First-principles data

Within LAK, Al6AsP5 [#8] ([001] axis strained uniaxially by +1%) is found to have a CBM effective mass of 0.35 mₑ.

Pd2PtSe6 [#12] was studied in PBEsol+DMFT, where its largest persistent d-electron local moment in the paramagnet equals 0.038 μ_B, its largest instantaneous d-electron local moment equals 0.951 μ_B and its quasiparticle mass enhancement factor m*/mb equals 1.029.

Within DFT-HSE06, Ag2HfS2Se [C2/m] (+2% uniaxial strain along [010], other dimensions held) is found to have a theoretical smallest direct gap of 2.112 eV, a strain-induced change in total energy of 2.586 meV atom⁻¹ and a tension-positive uniaxial stress of 1.627 GPa.

Co2Ni3Pt5Si5 [#160] was studied in PET-OMat-S (machine-learned potential), where its ΔHf equals -0.20 eV atom⁻¹.

O6Sn2Te [#162] was studied in r2SCAN+D3(BJ), where its V/N equals 13.9 Å³/atom.

TlSe-type STl was studied in DFT-HSE06, where its theoretical E_gap equals 1.31 eV. In the lab, STl (I4/mcm) shows a band gap of 0.94 eV (thermal gap from electrical transport).

Within MACE-MPA-0 (machine-learned potential), cubic LaNiO3 is found to have an energy difference ΔE with respect to the R-3c phase of 38.51 meV atom⁻¹.

Within DFT-r2SCAN, Ba2PtNiSe6 [Fm-3m] is found to have a bulk modulus K of 67 GPa.

Within r2SCAN+rVV10, AlCoPtTi [#216] ([001] axis strained uniaxially by -2.4%) is found to have a total magnetic moment per atom of 0.50 μB per atom.

Within MS1, Co4NNi4 [#139] ([001] axis strained uniaxially by +1.2%) is found to have a theoretical E_gap of 0.00 eV.

Ag2Cu2S4Ti [#121] was studied in DFT-r2SCAN, where its V/N equals 19.8 Å³/atom.

Within LDA (VWN), MnTe2 [Fd-3m] is found to have a density of states N(E) averaged over approximately EF ± 0.4 eV of 0.677 states/eV per atom and a max. atomic spin moment ms of 3.108 μ_B. In experiments on MnTe2 (cubic, Pa-3), the ordered moment is 5 μB (for Mn, 4.2 K).

Within PBEsol+SOC, WTiSiC3 [P3m1] is found to have a density of states N(E) averaged over approximately EF ± 0.2 eV of 0.391 states/eV per atom.

CoFe2Mn [#139] was studied in DFT (LDA) (remark: doubtful: the run may have ended in a false, metastable or unconverged electronic or spin state), where its density of states N(E) averaged over approximately EF ± 0.2 eV equals 1.742 states/eV per atom, its average electron speed at the Fermi level equals 2.713 10⁵ m/s and its max. atomic spin moment ms equals 0.000 μ_B.

MgPb3Se4 [#139] was studied in DFT-PBEsol (remark: doubtful: the gap is so narrow that the bands may be inverted), where its direction-averaged hole mass mh (harmonic mean) equals 0.083 mₑ.

Cd2STe3Zn2 [#160] (in the Mg2Zn2STe3 lattice) was studied in DSH, where its theoretical E_gap equals 1.35 eV.

Within PBEsol+SOC, Ba2NiP2 [#139] is found to have a total magnetic moment per atom of 0.22 μB per atom.

Cd2Pb2SSe3 [#8] (under 3 GPa pressure) was studied in BEEF-vdW, where its theoretical E_gap equals 0.53 eV.

Within DFT-r2SCAN, CaCrRh2 [P4/mmm] (at 6 GPa) is found to have a total magnetic moment per atom of 0.64 μB per atom.

I6MnNa2 [#225] was studied in HSEsol, where its max. atomic spin moment ms equals 4.038 μ_B.

Within TASK, Br2ISi [#12] is found to have a direction-averaged hole mass mh (harmonic mean) of 1.893 mₑ.

As2AuNa5 [#166] was studied in evGW0@PBEsol, where its theoretical smallest direct gap equals 1.603 eV.

Ag3Al2Sr [#191] ([0001] axis strained uniaxially by -3%) was studied in DFT-PBEsol, where its density of states N(E) averaged over approximately EF ± 0.2 eV equals 0.496 states/eV per atom and its tension-positive uniaxial stress equals -1.604 GPa.

C3H7PO2 [#2] was studied in HSE06+D3, where its a equals 5.770 angstrom, its cell parameter along the b axis equals 6.759 angstrom, its c-axis lattice parameter equals 7.827 angstrom, its calculated density equals 1.270 g/cm³, its ⟨dNN⟩ equals 1.202 angstrom and its shortest center-to-vertex distance in the H coordination polyhedron equals 1.089 angstrom.